Calculated properties

When C6H4F8N2O6 (#2) (biaxially strained by -0.8% in the (100) plane) is calculated with r2SCAN+D3(BJ) (remark: doubtful), the directionally averaged hole effective mass (harmonic mean) is 5.393 m₀.

When Ti2Pt3Ni3 (Pmmm) (-0.5% uniaxial strain along [010]) is calculated with PBEsol (remark: doubtful: the average over energy may be far from the value at the Fermi level itself, and can even change the other way), the average DOS within approximately ±0.2 eV of the Fermi level is 0.334 states/eV per atom.

We ran r²SCAN on SrY3Mg4 (P4/mmm) and found that its elastic stiffness coefficient c33 is 49.09 GPa, its elastic stiffness coefficient c44 is 34.16 GPa, its Poisson's ratio ν_H in the Hill approximation is 0.257, its longitudinal wave velocity of the polycrystalline aggregate is 4.533 km s⁻¹, its S-wave velocity of the polycrystalline material is 2.593 km s⁻¹ and its Debye temperature derived from elastic moduli is 277.1 K.

When C54 RuAl2 (biaxially strained by -1% in the (001) plane) is calculated with r²SCAN, the E_strain is 3.440 meV/atom and the average in-plane normal stress (+ tensile, − compressive) is -4.110 GPa.

We ran PBEsol+DMFT on LaNiO3 (#74) and found that its maximum PM-phase persistent d-shell moment is 0.545 μB, its largest instantaneous d-electron local moment is 1.343 μB and its quasiparticle mass enhancement 1/Z is 2.647.

We ran MACE-MPA-0 (machine-learned potential) on Co2IrAl4 (#166) and found that its G_VRH is 97.18 GPa, its VRH Young's modulus is 243.2 GPa, its elastic stiffness coefficient c11 is 303.6 GPa, its elastic stiffness coefficient c12 is 102.1 GPa, its elastic stiffness coefficient c13 is 88.50 GPa and its elastic stiffness coefficient c33 is 303.3 GPa.

We ran r²SCAN on Nb10PdPt (#12) and found that its heat of formation is -0.19 eV atom⁻¹.

We ran HSE06 on Zn5In2S8 (#119) (+0.8% strain applied along the [110] axis) and found that its effective mass of electrons is 0.20 m₀.

We ran r2SCAN+D3(BJ) on TaMo3S7Te (P3m1) and found that its average DOS within approximately ±0.4 eV of the Fermi level is 0.213 states/eV per atom.

We ran r²SCAN on AgTlTe2 (#122) (constrained to the AgInTe2 lattice) and found that its elastic stiffness coefficient c44 is 17.15 GPa, its Poisson's ratio ν_H in the Hill approximation is 0.380, its longitudinal wave velocity of the polycrystalline aggregate is 2.966 km s⁻¹, its S-wave velocity of the polycrystalline material is 1.307 km s⁻¹ and its Debye temperature derived from elastic moduli is 135.5 K.

When LaBiCu2O4 (#164) is calculated with GAM, the directionally averaged hole effective mass (harmonic mean) is 2.504 m₀, the G_VRH is 25.26 GPa, the VRH Young's modulus is 69.28 GPa, the elastic stiffness coefficient c11 is 132.0 GPa and the elastic stiffness coefficient c12 is 55.49 GPa.

We ran r2SCAN0 on C15H10O2 (#2) (external pressure of 3 GPa) and found that its computed bandgap is 2.89 eV.

We ran HISS on AuNi3Sn3 (#8) and found that its average DOS within approximately ±0.2 eV of the Fermi level is 0.292 states/eV per atom.

When La2NiCuGe2 (#187) is calculated with TM, the computed bandgap is 0.00 eV.

When BiSF (P4/nmm) is calculated with PET-OMAD-S+D3(BJ) (machine-learned potential), the bulk modulus is 107 GPa.

We ran BLYP on Mo8Ni (#139) (remark: doubtful: it includes the strain energy of another functional's geometry) and found that its heat of formation is 0.12 eV atom⁻¹.

We ran mBJ on Sc2InGaO6 (#146) (-0.75% strain applied along the [11-20] axis) (remark: doubtful) and found that its directionally averaged hole effective mass (harmonic mean) is 2.479 m₀.

We ran r²SCAN on Zr4CoGa3 (#25) and found that its lattice parameter a is 3.779 Å, its unit-cell parameter b is 3.846 Å, its unit-cell edge length c is 10.18 Å, its ρ_calc is 7.106 g cm⁻³ and its mean nearest-neighbour distance is 2.623 Å.

We ran PET-MAD-S 1.6 (machine-learned potential) on Pb5SnS5Se (#6) (-2% strain applied along the [100] axis) and found that its cell volume per atom is 27.1 Å^3/atom.

When Cu6Hf2TaAs6 (#162) is calculated with PET-MAD-S 1.6 (machine-learned potential), the G_VRH is 46.85 GPa, the VRH Young's modulus is 124.4 GPa, the elastic stiffness coefficient c11 is 200.3 GPa, the elastic stiffness coefficient c12 is 89.78 GPa, the elastic stiffness coefficient c13 is 73.75 GPa and the elastic stiffness coefficient c33 is 205.5 GPa.

We ran r²SCAN on YTi2N3 (#139) (biaxially strained by -1% in the (001) plane) and found that its lattice parameter a is 3.160 Å, its unit-cell edge length c is 13.38 Å, its ρ_calc is 5.631 g cm⁻³, its mean nearest-neighbour distance is 2.090 Å, its minimum first-shell distance around Y is 2.235 Å and its distance from yttrium to the furthest atom in its first coordination sphere is 2.356 Å.

We ran rVV10 on TiVSn2S8 (#164) and found that its lattice parameter a is 3.578 Å, its unit-cell edge length c is 23.05 Å, its ρ_calc is 3.851 g cm⁻³, its mean nearest-neighbour distance is 2.521 Å, its minimum first-shell distance around V is 2.452 Å and its distance from vanadium to the furthest atom in its first coordination sphere is 2.452 Å.

We ran HSE06+D3 on urea (CH4N2O) (P-421m) (at 6 GPa) and found that its lattice parameter a is 5.082 Å, its unit-cell edge length c is 4.562 Å, its ρ_calc is 1.693 g cm⁻³, its mean nearest-neighbour distance is 1.075 Å, its minimum first-shell distance around O is 1.271 Å and its distance from oxygen to the furthest atom in its first coordination sphere is 1.271 Å. Experiment gives CH4N2O (P-421m) at ambient pressure a = 5.565, c = 4.684 Å (12 K, diffraction).

We ran PBEsol on BC8 silicon (+1.5% strain applied along the [110] axis) and found that its E_strain is 1.949 meV/atom and its uniaxial tensile stress (negative in compression) is 2.310 GPa.